Calculations on Tl2MoSe4 (space group Pnma, no. 62) with r²SCAN+rVV10 yield an average volume per atom of 30.0 Å³ per atom.
With r²SCAN+rVV10, we obtain for NaZn2GaSe4 (space group R-3m) an average volume per atom of 21.9 Å³ per atom.
Calculations on MnO (manganese monoxide) (space group I-43d, no. 220) with r²SCAN+U yield an average volume per atom of 12.6 Å³ per atom. As measured, MnO (Fm-3m) has a volume of 10.99 Å³/atom (diffraction).
Calculations on LuBiF6 (space group Cmme) with r²SCAN yield an average volume per atom of 13.8 Å³ per atom.
Calculations on LuMnGe (space group Pnma, no. 62) with r²SCAN yield an average volume per atom of 18.7 Å³ per atom.
Calculations on Cs4Hf5O12 (space group P-3m1) with r²SCANh yield an average volume per atom of 15.3 Å³ per atom.
Calculations on SnIrBr (space group P213, no. 198) with vdW-DF3-opt2 yield an average volume per atom of 21.7 Å³ per atom.
With PBE, we obtain for cubic sodium tetrathioantimonate an average volume per atom of 23.8 Å³ per atom. As measured, Na3SbS4 (P-421c) has a volume of 23.39 Å³/atom (diffraction).
Calculations on TeS2 (tellurium disulfide) (space group P-3m1, no. 164) with r²SCAN+rVV10 yield an average volume per atom of 24.5 Å³ per atom.
With r²SCAN+rVV10, we obtain for Rb2MgSiS4 (space group I-42d, no. 122) an average volume per atom of 24.4 Å³ per atom.
Calculations on ordered AsSe0.5S0.5 (space group P1, no. 1) with r²SCAN+rVV10 yield an average volume per atom of 25.6 Å³ per atom.
Calculations on K2PbO3 (potassium metaplumbate) (space group Cmc21, no. 36) with PBE yield an average volume per atom of 19.5 Å³ per atom. Experimentally, K2PbO3 (P63/mcm) has a volume of 15.87 Å³/atom (diffraction).
Calculations on RbOH (rubidium hydroxide) (space group Cmcm, no. 63) with r²SCAN yield an average volume per atom of 16.6 Å³ per atom.
With r²SCAN, we obtain for Zn3Ta2O8 (space group C2/c, no. 15) an average volume per atom of 12.2 Å³ per atom. Measurements on it find a volume of 12.26 Å³/atom (diffraction).
Calculations on CrTeCl (space group P3m1, no. 156) with r²SCAN+rVV10 yield an average volume per atom of 24.7 Å³ per atom.
Calculations on RbCo(SeO4)2 (space group P-3, no. 147) with r²SCAN+U yield an average volume per atom of 15.3 Å³ per atom.
Calculations on Cs2Te (caesium telluride) (space group Pbcm, no. 57) with r²SCAN yield an average volume per atom of 57.7 Å³ per atom.
Calculations on antiperovskite Rb3OBr with r²SCAN yield an average volume per atom of 32.9 Å³ per atom.
With r²SCAN+U, we obtain for CoNbF6 (space group P-1, no. 2) an average volume per atom of 13.8 Å³ per atom.
Calculations on LiMnO2 (space group C2/c) with r²SCAN+U yield an average volume per atom of 9.2 Å³ per atom. Experimentally, LiMnO2 (Pmmn) has a volume of 9.23 Å³/atom (diffraction).
Calculations on Cu2MnGa (space group P4/nmm, no. 129) with r²SCAN+rVV10 yield an average volume per atom of 12.8 Å³ per atom.
Calculations on Li2FeGeO4 (space group I212121, no. 24) with r²SCAN+U yield an average volume per atom of 11.6 Å³ per atom.
With r²SCAN, we obtain for Ca3Ir2Zn2Si4 (space group Immm, no. 71) an average volume per atom of 18.8 Å³ per atom.
With r²SCAN, we obtain for V4Co2Ni3Si3 (space group C2) an average volume per atom of 11.6 Å³ per atom.